First-principles data

At the HSE06 level, orthorhombic Pb₂SnSe₃ in Immm shows a calculated smallest valence-to-conduction band gap at the same k-point of 0.329 eV. Experiment gives Pb2SnSe3 (alloy, Fm-3m) a band gap of 0.1 eV (film, doped, 2 K, infrared Landau-level magneto-spectroscopy).

According to GGA-PBEsol, chalcopyrite ZnSiSb₂ has a Debye temperature (elastic) of 274.7 K.

At the GGA-PBEsol level, CsLi2BiBr6 in R-3 (-1% biaxial strain in the (10-10) plane) shows a static k value of 8.7.

According to HSE06, Ga4PBiSb2 in Pmm2 has a G_VRH of 36.13 GPa, an isotropic Young's modulus in the Voigt–Reuss–Hill (VRH) scheme of 89.16 GPa, a Poisson's ratio (Voigt–Reuss–Hill average) of 0.234, a polycrystalline P-wave velocity of 4.229 km s⁻¹, a transverse sound velocity v_t of the polycrystalline aggregate of 2.493 km s⁻¹ and a Debye temperature (elastic) of 273.4 K.

At the HSE06 level, cubic ZrPdCu₄ in F4̄3m (remark: without LO-TO splitting) shows a highest phonon wavenumber at q = 0 (without LO–TO splitting) of 330 cm-1.

According to GGA-PBEsol, triclinic Lu₃ScS₈ in P1 has a static k value of 13.0.

At the LAK level, tetragonal BaTeSe₂ in P4mm ((001)-plane biaxial strain: -1%) shows a mean atomic volume of 32.7 Å3/atom.

At the HSE06 level, trigonal Be₆S₅O in P31m shows a calculated energy band gap of 4.46 eV.

At the HSE06 level, rocksalt TiC in Fm3̄m (uniaxial ε_[110] = +1.5%, ε_⊥ = 0) shows a lowest optical phonon frequency at Γ (imaginary shown as negative) of 500.2 cm-1.

According to LDA+U, trigonal YGeTe₃ in P3̄1m has an electron band mass of 0.37 mₑ.

At the GGA-PBEsol level, tetragonal TaFeRh₂ in P4/mmm (in the TaRuRh₂ lattice) shows a density of states within about 0.2 eV of the Fermi energy of 0.930 states/eV per atom, an average electron speed at the Fermi level of 3.430 10⁵ m/s, a spin polarization near the Fermi level of -3.32 % and a maximum spin magnetic moment on a single atom of 2.010 μB.

According to r²SCAN, monoclinic CsRbH₂Te₂ in Pm (in the CsRbH₂Se₂ lattice) (remark: without LO-TO splitting) has a highest phonon wavenumber at q = 0 (without LO–TO splitting) of 2068 cm-1.